Crystal	Symmetry	Theory	Result	experiment
glaserite-type tripotassium sodium diselenate	P$\bar{3}$m1, No. 164	hybrid DFT (HSE06)	calculated direct gap E$_g$^dir 6.02 eV; calculated SOC-corrected band gap 6.02 eV	-
LaVN$_3$	P1, No. 1	hybrid DFT (HSE06)	calculated direct gap E$_g$^dir 2.01 eV	-
Zn2GeS4	I-4	hybrid DFT (HSE06)	calculated direct gap E$_g$^dir 3.11 eV; calculated SOC-corrected band gap 3.08 eV	-
ordered ZnSe$_{0.8}$S$_{0.2}$	R3m, No. 160	hybrid DFT (HSE06)	calculated direct gap E$_g$^dir 2.46 eV; calculated SOC-corrected band gap 2.32 eV	ZnSe0.8S0.2 (P63mc): band gap = 2.84 eV (nanostructure, UV-vis absorption edge)